Computed values

HSE06@PBE predicts that ordered Mg0.5Zn0.5O in #156 (P3m1 ordered phase, 33% dissimilar pairs) has a calculated band-gap energy of 3.43 eV. Experimentally, Mg0.5Zn0.5O (alloy) has a band gap of 4.5 eV (film, metastable solid solution).
r²SCAN predicts that V3NiCdO10 in #12 has a max. atomic spin moment m_s of 1.100 μB.
PET-OMat-S (machine-learned potential) predicts that GeSi14C in #156 has a B_0 of 88 GPa.
CHGNet 0.3.0 (machine-learned potential) gives t-ZrO2 (under biaxial strain of -2.4% in the (001) plane) a cell volume per atom of 11.4 A^3/atom. Experiment gives unstrained ZrO2 (P42/nmc) a volume of 11.16 Å³/atom (diffraction).
LDA gives AlSc2InO6 in #146 (under biaxial strain of +1% in the (0001) plane) a (0001) out-of-plane strain of -0.905 %.
GGA-PBEsol predicts that rock-salt GeS in Fm-3m has a longitudinal sound speed in the polycrystalline material of 5.615 km s⁻¹, a polycrystalline transverse sound velocity of 3.437 km s⁻¹ and a Debye temperature Θ_D from the average sound velocity of 423.5 K.
AM05 predicts that M'-TaLuO4 (uniaxially strained by +1.5% along [010], zero transverse strain) has a hole effective mass (harmonic mean over directions) of 1.775 m_0.
MACE-MPA-0 (machine-learned potential) predicts that Al2Ga3InSb6 in #156 has a Hill shear modulus of 23.60 GPa, an isotropic Young's modulus in the Voigt–Reuss–Hill (VRH) scheme of 60.86 GPa, a second-order elastic constant C11 of 85.21 GPa, a second-order elastic constant C12 of 31.87 GPa, a second-order elastic constant C13 of 26.65 GPa and a second-order elastic constant C33 of 93.48 GPa.